Simulation summary

Crystal; Symmetry; measured; Method; Average volume per atom [Å³/atom]
RbLiCN₂; P4/nmm; -; r2SCAN+rVV10; 16
La5YIr3; Cm; -; r2SCAN; 33
CsK₅Mg₆F₁₈; P4/mmm; -; r2SCAN+rVV10; 13
Mo₄PdHg; Pmma; -; r2SCAN; 16
Ga32As8P23N; P-42m; -; r2SCANh; 20
K₃Na₃Sb₂O₈; P2; -; PBEsol; 14
Al₁₂Hf₃₅N₂₅; C2/m; -; r2SCAN; 14
Cs₄Cu₂Mg₂Ga₂Se₅S₃; C2; -; HSEsol; 26
HfGeSe₄; P2₁/c; -; r2SCAN+rVV10; 26
ZnBe4Se5; C2; -; r2SCAN+rVV10; 18
ordered Ge₀.₇₅Si₀.₂₅O₂; C2/m; -; r2SCAN; 9
Cu₄Si₅O₁₂; P-42₁c; -; r2SCAN; 16
SrAu₂F₈; I-4; -; r2SCAN+rVV10; 15
Ti3H; R-3m; -; r2SCAN; 14
Cu₃TiO₄; C2/m; -; r2SCAN; 12
ScInAl₂O₆; P2/m; -; r2SCAN; 12
Ti₂ReN₄; P4/nmm; -; PBEsol; 10
W₃SbSe₅; Cm; -; r2SCAN+rVV10; 21
K₁₆PdTi₁₅S₄₀; P1; -; r2SCANh; 24
pentavanadium trisilicide; I4/mcm; volume = 13.21 Å³/atom (diffraction); r2SCAN; 13
Sr₅Sn₃; I4/mcm; volume = 36.60 Å³/atom (diffraction); r2SCAN; 38
NaYIr₄Si₄; P4/mmm; -; r2SCAN; 16
Mg4Ir6AuAs6; Im-3m; -; r2SCAN; 17
aluminum tantalate; I4₁md; AlTaO4 (C2/m): volume = 11.73 Å³/atom (diffraction); LDA; 10